- perovskite MnNaF3: vdW-DF2 E_f -2.8 eV per atom
- zinc-blende BeSe: r2SCAN-L E_f -0.9 eV per atom
- Nowotny–Juza ZnLiN: SCAN E_f -0.4 eV per atom; vs measured: formation enthalpy = -137 kJ/mol (powder, high-temperature oxide melt drop solution calorimetry)
- Heusler SnCuRh2: r2SCAN meta-GGA E_f -0.4 eV per atom
- C14 Mn2Sc (P6_3/mmc, no. 194): r2SCAN meta-GGA E_f -0.1 eV per atom
- rock-salt ZrN: vdW-DF3-opt2 E_f -2.0 eV per atom; vs measured: formation enthalpy = -365.3 kJ/mol (298 K, NIST-JANAF thermochemical tables)
- full-Heusler MnCo2Si: r2SCAN meta-GGA E_f -0.5 eV per atom; vs measured: formation enthalpy = -169 kJ/mol (at 298 K, by direct synthesis calorimetry)
- α-CuN3: revPBE E_f 0.7 eV per atom; vs measured: formation enthalpy = 66.7 kcal/mol (298 K, azide)
- stannite-type SnCoCu2S4: r2SCAN+D4 E_f -0.5 eV per atom
- V6BaO11 (P6_3/mmc, no. 194): DFT (PBEsol) E_f -2.5 eV per atom
- CdCs2Ge3S8 (P2_12_12_1, no. 19): BLYP (remark: it relaxed far from the starting structure) E_f -0.7 eV per atom
- ZrCuRbS3 (Cmcm, no. 63): B3LYP E_f -1.5 eV per atom
- VCsO3 (Pbcm, no. 57): HSEsol E_f -2.5 eV per atom
- rock-salt NaF (Fm-3m): MS2 E_f -2.7 eV per atom; vs measured: formation enthalpy = -573.6 kJ/mol (villiaumite, 298 K)
- ZnHoCsTe3 (Cmcm, no. 63): SCAN E_f -1.2 eV per atom
- scheelite-type PbWO4 (I41/a): LAK E_f -2.2 eV per atom; vs measured: formation enthalpy = -1121 kJ/mol, or -1.936 eV/atom (tetragonal)
- paraelectric SbSI (Pnma, no. 62): HSE06 hybrid DFT E_f -0.3 eV per atom; vs measured: SbSI (phase not stated): formation enthalpy = -0.367 eV/atom (vapour pressure measurement)
- α-FeP4 (P2_1/c, no. 14): rVV10 E_f -0.3 eV per atom
- Dy2S3 (Pnma): MS2 E_f -2.2 eV per atom
- Cu2CsI3 (Cmcm, no. 63): revPBE E_f -0.6 eV per atom
- tetragonal zircon VBiO4 (I4_1/amd, no. 141): BEEF-vdW E_f -2.0 eV per atom
- L12 Rh3Ta: DFT (PBE) E_f -0.6 eV per atom
- ThOS (P4/nmm, no. 129): r2SCAN+rVV10 E_f -3.4 eV per atom
- Heusler InTiNi2: PET-OMat (a learned potential that was trained on PBE), at its own relaxed structure and not DFT's E_f -0.3 eV per atom; vs measured: formation enthalpy = -114 kJ/mol (298 K, direct reaction calorimetry)